First-principles data

Heusler Ru2MnGa was studied in rMS-RPBEl (remark: not the ground state), where its magnetic moment equals 0.5 μB per atom. the rubidium iron selenide RbFeSe2 [C2/c] was studied in PBEsol+SOC, where its magnetic moment equals 0.0 μB per atom. the gadolinium rubidium sodium sulfide Gd3RbNa2S6 [C2/m] was studied in AM05+U, where its magnetic moment equals 1.8 μB per atom. the lead rhenium fluoride PbReF6 [R-3] was studied in r²SCAN (remark: doubtful: it relaxed to a cell whose proportions differ from the given one's by over 8%), where its magnetic moment equals 0.4 μB per atom. SmLa2O4Br [P4/mmm] was studied in GGA-PBEsol, where its magnetic moment equals 0.6 μB per atom. Within r²SCAN, Sc2FeRu [P4/mmm] is found to have a magnetic moment of 0.4 μB per atom. MnFe2Co [I4/mmm] was studied in GGA-PBEsol (remark: doubtful), where its magnetic moment equals 0.5 μB per atom. Within PBEsol+SOC, Sc2TiAl [Fm-3m] is found to have a magnetic moment of 0.7 μB per atom. MoMn2Al [Fm-3m] was studied in LAK (remark: doubtful), where its magnetic moment equals 1.3 μB per atom. Within HSE, the Ta-W-Co compound TaWCo4 [Cmmm] (using the TaWMo4 cell parameters) is found to have a magnetic moment of 1.2 μB per atom. TaCrSiC3 [P3m1] (using the TaMoSiC3 cell parameters) was studied in TM, where its magnetic moment equals 0.3 μB per atom. the Mo-Co compound MoCo2 [Immm] was studied in r2SCAN+rVV10, where its magnetic moment equals 0.8 μB per atom. NiSnO3 [R-3] (-2.25% uniaxial strain along [11-20]) was studied in r²SCAN, where its magnetic moment equals 0.4 μB per atom. Within GGA-PBEsol, the Fe-Mn-Ni compound FeMn4Ni4 [I4/mmm] (remark: not the ground state; doubtful) is found to have a magnetic moment of 0.0 μB per atom. the gold ruthenium bromide Au2RuBr6 [R-3] was studied in HSE, where its magnetic moment equals 0.2 μB per atom. Within GGA-PBEsol, CaPr2S3 [P-3m1] (on the lattice of CaLu2S3) is found to have a magnetic moment of 0.7 μB per atom. Fr2MnCdBrCl5 [Cm] was studied in SCAN+rVV10, where its magnetic moment equals 0.5 μB per atom. Experimentally, Mn2CoGa (F-43m) has a saturation moment per atom of 0.525 μB (5 K, magnetometry). Within GGA-PBEsol, the Mn-Co-Ga compound Mn2CoGa [F-43m] (remark: doubtful) is found to have a magnetic moment of 0.5 μB per atom. V3MoSe2Te6 [P3m1] was studied in SCAN, where its magnetic moment equals 0.3 μB per atom. Within GGA-PBEsol, the gold chromium sulfide AuCrS2 [R-3m] is found to have a magnetic moment of 0.0 μB per atom. Within r²SCAN, the W-Ru-Ni compound WRu2Ni [I4/mmm] (using the WCo2Ni cell parameters) is found to have a magnetic moment of 0.0 μB per atom. Within HSEsol, VSnS2Se2 [P-3m1] (+2% biaxial strain in (0001), no Poisson relaxation) is found to have a magnetic moment of 0.2 μB per atom. Within LDA, FeRh2In [P4/mmm] (at 3 GPa) is found to have a magnetic moment of 1.0 μB per atom. Within LDA, the manganese zinc telluride MnZn3Te4 [P-42m] (biaxially strained by -0.8% in the (110) plane) is found to have a magnetic moment of 0.0 μB per atom.